Crystal  Space group  System  Theory  Result  measured
rhombohedral Pt3S2  R-3m  -  r²SCAN+rVV10, from the optical spectrum  plasma energy of the free electrons 4.10 eV  -
cubic Cd3Ge3Mo2O12  Ia-3d  (100) facet  r²SCAN+U  surface energy 1.23 J/m²  -
LiMoO2  I41/amd  -  r²SCAN+U  shear modulus 91 GPa; Young's modulus 223 GPa  -
NiAs-type PtBi  P63/mmc  (21-30) surface  DFT-r2SCAN  work function 4.31 eV  -
CPN3  I212121  -  DFT-HSE06  theoretical least direct gap 5.41 eV; density 1.56 g/cm³; energy above competing phases 212 meV/atom  -
AlSb  F-43m  temperature: 600, bands: hse06, carriers: electrons, doping: 19  AMSET without the carriers' screening of phonons (r²SCAN's bands fitted to HSE06's, with spin-orbit coupling)  mobility of electrons at 600 K by AMSET 130 cm²/(V s); mobility of electrons at 600 K by AMSET along the second-best axis 130 cm²/(V s); share of polar phonons in the pure crystal's scattering of electrons at 600 K 63 %; rate at which polar phonons scatter electrons in the pure crystal at 600 K 22.9 per ps; mobility with 10¹⁹ electrons per cm³ at 600 K by AMSET 81 cm²/(V s); conductivity with 10¹⁹ electrons per cm³ at 600 K by AMSET 130 S/cm  -
orthorhombic CaV2O5  Pmmn  -  DFT-HSE06  free path beyond which half of the heat is carried at 300 K by the Boltzmann equation in HSE06 10.0 nm; share of the heat-carrying phonons' scattering that is by four-phonon collisions at 300 K by the Boltzmann equation in HSE06 8.6 %  -
orthorhombic copper(II) chloride  Pnnm  -  DFT-r2SCAN  bulk modulus 18 GPa  -
Zn(N3)2  P21/c  -  BSE on r²SCAN  linear dichroism of the N K edge 6.84 Mb; depth of the N K edge's first peak under the conduction band by the Bethe-Salpeter equation 3.1 eV  -
tetragonal carbon diselenide  I-42d  (102) facet  r²SCAN+rVV10  surface energy 0.40 J/m²  -
cubic CsRbGeCl6  F-43m  -  r²SCAN+rVV10  volume 27.7 Å³ per atom  -
tetragonal K2CuNpO6  I4/m  -  r²SCAN+U  net moment 0.00 μB per atom  -
hexagonal Ta2CAs  P63/mmc  -  the Boltzmann equation for a metal (on r²SCAN's electron-phonon coupling, with PBEsol's spin-orbit correction)  mean free path of electrons at 300 K in r2SCAN, with any correction for spin-orbit coupling 7.6 nm; phonon-limited resistivity at 300 K in r2SCAN, with any correction for spin-orbit coupling 18.12 μΩ cm; resistivity at 300 K of a square wire 8 nm wide in r2SCAN, with any correction for spin-orbit coupling 27.1 μΩ cm; Drude lifetime of the electrons at 300 K in r2SCAN, with any correction for spin-orbit coupling 9.7 fs; ratio of the highest to the lowest resistivity by direction in r2SCAN, with any correction for spin-orbit coupling 1.27; phonon-limited resistivity at 300 K along the best direction in r2SCAN, with any correction for spin-orbit coupling 15.58 μΩ cm  -
rhombohedral zinc orthotellurate  R-3  -  DFT-r2SCAN  volume 11.2 Å³ per atom  Zn3TeO6 (C2/c): volume 11.32 Å³/atom (293 K, diffraction)
monoclinic CoMn3N4  C2/m  -  DFT-r2SCAN  largest atomic moment 3.19 μB; magnetisation 0.00 T; size of the spin polarisation at Fermi level 0.00 %; lead of parallel spins over the best other order -86 meV per magnetic atom  -
wurtzite gallium phosphide  P63mc  (10-13) facet  DFT-r2SCAN  surface energy 1.01 J/m²  GaP (F-43m): surface energy 2.6 J/m² (single crystal, (100) face, indentation bend fracture)